Simulation summary

HSE06 run on LaS2 (space group Pnma), (100) surface, 4.0 Å film finished: electron affinity = 2.76 eV
MGGAC run on Sn7Ge4Si (space group P3m1, No. 156), neutral point defect V_Ge (site 3 of 4), cell size N_atoms = 36 finished: DOS within ~0.4 eV of EF = 0.178 states/eV per atom
HSE06+D3(BJ) run on Mo5Se9Te (space group Cm), sheet, 2 layers finished: calculated Eg = 1.61 eV [experimental value: MoSe1.8Te0.2 (alloy, P63/mmc): optical gap = 1.49 eV (1 layer, photoluminescence peak)]
HISS run on Cu2Sb2Se5, neutral point defect V_Se (next to 2 Cu) in a sheet, cell size N_atoms = 36 finished: DOS within ~0.4 eV of EF = 0.374 states/eV per atom
LDA run on Cd5HgTe6 (space group P1, No. 1), point defect Mn_Cd (site 4 of 5), site fraction 1/10 finished: total magnetization of the cell = 5 μB, maximum atom-resolved spin moment = 4.668 μB
r²SCAN run on Ti3NbRu4 (space group P4/mmm), (110) surface, 6.5 Å film finished: surface energy per unit area = 2.64 J m⁻²
MS2 run on TiRu3P2 (space group Pmc21) finished: DOS within ~0.4 eV of EF = 0.379 states/eV per atom
LDA run on Ti3Ru2Fe (space group P4/mmm, No. 123), point defect Mn_Ru, 12.5% Mn substitution (remark: doubtful: the average over energy may be far from the value at the Fermi level itself, and can even change the other way) finished: DOS within ~0.4 eV of EF = 0.421 states/eV per atom
DD-r²SCANH run on Cs2UO2Cl4 (space group C2/m), N substituting for O, 25% N (remark: doubtful) finished: calculated largest gap near EF = 4.161 eV
HSE06+D3 run on GaAlSeS (space group P3m1), sheet, 4 layers finished: cleavage energy = 0.23 J m⁻²
HSE06 run on Bi2Te2Se (space group P21/m, No. 11) finished: formation energy per atom = -0.23 eV atom⁻¹ [experimental value: Bi2Te2Se (R-3m): formation enthalpy = -102 kJ/mol (at 298 K, by electromotive force measurements)]
r²SCAN+D3(BJ) run on W4MoS10 (space group R3m), I substituting for S (site 5 of 10), 1 in 30 finished: unit-cell parameter a = 3.175 angstrom, unit-cell edge length c = 94.20 angstrom, average nearest-neighbor distance at the 3-coordinate dopant site = 2.814 angstrom, relative variation of the volume per atom = 1.920 %
LDA run on SnSi3 (space group C2/m), Ga substituting for Sn, 25% Ga finished: DOS within ~0.4 eV of EF = 0.118 states/eV per atom
SG4 run on Sc3Ir2Zn (space group P4/mmm, No. 123), (110) slab, 9.0 Å slab (remark: doubtful) finished: DOS within ~0.2 eV of EF = 0.725 states/eV per atom
PBEsol run on Mo2NiAl9 (space group P1), neutral Al vacancy (site 4 of 5), 36-atom cell, from the pure elements finished: defect formation energy = 1.85 eV
PBEsol run on Ti3CoS6 (space group R-3), neutral S vacancy, 30-atom cell, from the pure elements finished: defect formation energy = 2.89 eV